Computed values

When unstrained Au (fcc, Fm-3m) is measured, a = 4.08 Å. When unstrained Au (native gold, Fm-3m) is measured, the density is 19.3 g/cm³. Within r²SCAN, fcc gold (-1.5% biaxial strain in the (111) plane) is found to have a unit-cell edge length a of 4.119 Å, a volumetric mass density of 18.74 g/cm³, an average nearest-neighbour interatomic distance of 2.874 Å, a shortest center-to-vertex distance in the Au coordination polyhedron of 2.874 Å, a maximum first-shell Au–neighbour separation r_max of 2.951 Å and an out-of-plane strain normal to (111) of 2.401 %. In experiments on RbMnCl3 (Pm-3m), a = 5.058 Å (cubic perovskite, high-pressure phase quenched to ambient conditions). In experiments on RbMnCl3 (hexagonal, hexagonal BaTiO3 type, P63/mmc), the density is 3.1 g/cm³ (immersion). Within r²SCAN, RbMnCl3 (rubidium trichloromanganate) in Pm-3m is found to have a unit-cell edge length a of 5.029 Å, a volumetric mass density of 3.222 g/cm³ and an average nearest-neighbour interatomic distance of 2.723 Å. Au6Si in P4/mmm was studied in GGA-PBEsol, where its unit-cell edge length a equals 4.155 Å, its unit-cell parameter c equals 6.971 Å, its volumetric mass density equals 16.70 g/cm³ and its average nearest-neighbour interatomic distance equals 2.641 Å. Within r²SCAN, CoNiAl2 in I4/mmm is found to have a unit-cell edge length a of 3.973 Å, a unit-cell parameter c of 11.67 Å, a volumetric mass density of 6.188 g/cm³ and an average nearest-neighbour interatomic distance of 2.445 Å. In experiments on NbTe2 (distorted 1T (1T') monoclinic, C2/m), a = 19.39, b = 3.642, c = 9.375 Å (300 K, X-ray diffraction, on the paper's own axes). In experiments on unstrained NbTe2 (C2/m), the density is 7.6 g/cm³. Within r²SCAN, 1T''-niobium(IV) telluride (+2.25% uniaxial strain along [010]) is found to have a unit-cell edge length a of 14.90 Å, a lattice parameter b of 3.777 Å, a unit-cell parameter c of 9.580 Å, a volumetric mass density of 6.923 g/cm³, an average nearest-neighbour interatomic distance of 2.754 Å and a shortest center-to-vertex distance in the Nb coordination polyhedron of 2.675 Å. Lu5Se4S in I4/mmm was studied in r²SCAN, where its unit-cell edge length a equals 3.895 Å, its unit-cell parameter c equals 28.49 Å, its volumetric mass density equals 9.395 g/cm³, its average nearest-neighbour interatomic distance equals 2.720 Å, its shortest center-to-vertex distance in the Lu coordination polyhedron equals 2.569 Å and its maximum first-shell Lu–neighbour separation r_max equals 3.056 Å. MoGeO4 in I41md was studied in r²SCAN, where its unit-cell edge length a equals 6.400 Å, its unit-cell parameter c equals 6.112 Å, its volumetric mass density equals 6.171 g/cm³ and its average nearest-neighbour interatomic distance equals 1.913 Å. Within r²SCAN, Nb2WCo4Ag in Pmmm (-3% uniaxial strain along [100]) is found to have a unit-cell edge length a of 3.617 Å, a lattice parameter b of 3.868 Å, a unit-cell parameter c of 7.617 Å, a volumetric mass density of 11.12 g/cm³, an average nearest-neighbour interatomic distance of 2.545 Å and a shortest center-to-vertex distance in the Co coordination polyhedron of 2.489 Å.